Calculated properties

| crystal | symmetry | case | lab value | method | result |
|---|---|---|---|---|---|
| YAgIn2 | I4/mmm | (112) facet | - | r2SCAN | work function 3.90 eV |
| AlSbO3 | R-3 | - | - | r2SCAN+rVV10 | net magnetic moment 0.00 μB/atom |
| LiYS2 | R-3m | temperature: 300, mass of: Y, mass: 150.4 | - | Boltzmann equation in r2SCAN, with Y's mass set to 150.4 | mean width of the phonons, as a share of their frequency, at 300 K by the Boltzmann equation in r2SCAN, with one element's mass changed 12.5 % |
| SrIr3B2 | P6/mmm | - | - | r2SCAN | net magnetic moment 0.00 μB/atom |
| Fe4Ni3 | I4/mmm | - | - | r2SCAN | bulk modulus 188 GPa |
| ErCu3S3 | R-3 | - | - | r2SCAN | shear modulus 40 GPa; Young's modulus 103 GPa |
| Li3Sc5S8 | R-3m | - | - | r2SCAN | resistivity at 300 K of a square wire 8 nm wide in r2SCAN, with any correction for spin-orbit coupling 60.6 μΩ cm; Drude lifetime of the electrons at 300 K in r2SCAN, with any correction for spin-orbit coupling 15.1 fs; phonon-limited resistivity at 77 K by Ziman's formula in r2SCAN, with any correction for spin-orbit coupling 2.94 μΩ cm; plasma energy in r2SCAN, with any correction for spin-orbit coupling 3.35 eV; rise of the phonon-limited resistivity with temperature at 300 K 0.392 % per K; ratio of the highest to the lowest resistivity by direction in r2SCAN, with any correction for spin-orbit coupling 1.08 |
| MgCdGe2P4 | I-4 | - | - | r2SCAN | density 3.79 g/cm³; energy above competing phases 0 meV/atom; cohesive energy 3.30 eV/atom |
| Ti3ON | R3c | (11-26) facet | - | r2SCAN | surface energy 2.20 J/m2 |
| Er3AlC3 | Pmma | - | - | linear response in r2SCAN | electron-phonon coupling λ 0.33 |
| RbIO2F2 | Pca2_1 | - | formation enthalpy -875.3 kJ/mol (298 K, solution calorimetry) | r2SCAN+rVV10 | formation energy -1.60 eV/atom |
| Na2CdIn | Pmma | spin-orbit: if heavy | - | r2SCAN | resistivity at 300 K of a square wire 8 nm wide in r2SCAN, with any correction for spin-orbit coupling 39.1 μΩ cm |